Calculated properties

compound, space group, system, experiment, theory, remark, result
Zn2CdSSe2, "I-4m2, tetragonal", -, -, PBEsol, -, Debye temperature (elastic) 251.4 K
HgK2O2, "I4/mmm, tetragonal", -, -, GLLB-SC, -, CBM effective mass 1.15 m_e
TaCu3S4, "I-42m, tetragonal", -, "TaCu3S4 (P-43m): highest zone-centre phonon = 413 cm⁻¹ (nanostructure, Raman)", r2SCAN, without LO-TO splitting, highest optical phonon frequency at Γ 416 cm-1
vacancy-ordered double perovskite PdRb2Br6, -, -, -, PBEsol, -, "Hill-averaged Poisson ratio 0.286; longitudinal acoustic velocity (polycrystalline average) 2.273 km/s; speed of sound (shear waves, polycrystal) 1.245 km/s; Debye temperature (elastic) 132.2 K"
orthorhombic CaCl2, "Pnnm, orthorhombic", -, "band gap = 10.5 eV (single crystal, XPS and quantum yield)", PBE, -, calculated minimum direct energy gap 5.397 eV
CaCN2, R-3m, "+1.6% biaxial strain in the (0001) plane, other dimensions held", -, PBEsol, -, CBM effective mass 0.61 m_e
C, "R-3m, rhombohedral", -, C (phase not stated): band gap = 5.3 eV, PBE, -, calculated energy gap 0.0 eV
NbNaS2, "P6_3/mmc, hexagonal", -, -, PBE0@PBE, -, calculated minimum direct energy gap 2.637 eV